DFT results

formula & symmetry & system & functional & remark & result & expt. \\
\hline
MgPd3 & Cmmm & -3.6% uniaxial strain along [001], other dimensions held & GGA-PBE & doubtful: the average over energy may be far from the value at the Fermi level itself, and can even change the other way & density of states within about 0.2 eV of the Fermi energy 0.682 states/eV per atom; average band velocity magnitude at E$_F$ 4.198 10⁵ m/s & - \\
TiSiC2 & R3m & - & r²SCAN & - & modulus of rigidity (Hill average) 77.24 GPa; Young's modulus E in the Hill approximation 204.2 GPa; second-order elastic constant C$_{11}$ 360.4 GPa; second-order elastic constant C$_{12}$ 107.8 GPa; second-order elastic constant C$_{13}$ 99.15 GPa & - \\
tetragonal ordered LiZn$_{0.5}$Cd$_{0.5}$P & P$\bar{4}$m2 & uniaxial strain ∥ [100]: -2% & CHGNet 0.3.0 (machine-learned potential) & - & lowest Γ-point phonon frequency excluding acoustic modes (imaginary reported as negative) 52.89 1/cm & - \\
cubic perovskite CaSnO3 & Pm-3m & - & GW (G0W0@PBE) & - & calculated band-gap energy 2.80 eV & CaSnO3 (Pnma): band gap = 4.4 eV (powder, diffuse reflectance) \\
orthorhombic ScVSi & Pnma & - & GGA-PBE & - & cell parameter a 6.957 Å; b 3.527 Å; lattice constant c 8.097 Å & - \\
trigonal ordered Ga$_{0.5}$Al$_{0.5}$N & P3m1 & under biaxial strain of +2% in the (0001) plane & DFT-LDA & - & effective mass of electrons 0.25 m_0 & - \\
Fe7Co4Ni3 & P4/mmm & -0.75% uniaxial strain along [001] & CHGNet 0.3.0 (machine-learned potential) & - & E$_{strain}$ 0.138 meV per atom; uniaxial stress σ (positive in tension) -0.495 GPa & - \\
trigonal ordered GaTe$_{0.25}$Se$_{0.5}$S$_{0.25}$ & P3m1 & P3m1 site ordering, fraction of unlike pairs = 0% & DFT-LDA & doubtful: it includes the strain energy of another functional's geometry & energy relative to the P3m1 ordering with 25% unlike pairs -0.171 meV per atom & - \\
rhombohedral ordered Sc$_{0.4}$In$_{0.2}$Ga$_{0.4}$N & R3m & - & PET-OMat-S (machine-learned potential) & - & cell volume per atom 11.1 Å³ per atom & - \\
ZrPtS4 & P2/m & +0.75% biaxial strain in the (100) plane & PET-OMAD-S+D3(BJ) (machine-learned potential) & - & E$_{strain}$ 0.947 meV per atom; mean in-plane stress σ$_∥$ (positive = tensile) 1.049 GPa & - \\
orthorhombic ordered HfSi$_{0.5}$Ge$_{0.5}$O$_4$ & Imm2 & - & r²SCAN & - & D$_{calc}$ 7.710 g/cc; average nearest-neighbour interatomic distance 1.857 Å; cell parameter a 6.426 Å; b 6.498 Å; lattice constant c 6.041 Å; ⟨d$_{NN}$⟩ (Hf site, 6-fold coordination) 2.056 Å & - \\
rhombohedral ordered SnSe$_{0.5}$Te$_{0.5}$ & R$\bar{3}$m & - & r2SCAN+rVV10 & - & cell volume per atom 29.1 Å³ per atom & - \\
monoclinic CdTl$_2$SnSb$_4$ & Cm & - & GGA-PBEsol & - & calculated band-gap energy 0.00 eV & - \\
tetragonal YAg$_2$ & I4/mmm & under +2.25% shear between [110] and [001] & AM05 & - & calculated band-gap energy 0.00 eV & - \\
BiSbSe2Te & R3m & - & DFT-LDA & - & lowest Γ-point phonon frequency excluding acoustic modes (imaginary reported as negative) 52.38 1/cm & - \\
BaCuNiSb2 & I-4m2 & - & GGA-PBE & - & density of states within about 0.2 eV of the Fermi energy 0.420 states/eV per atom & - \\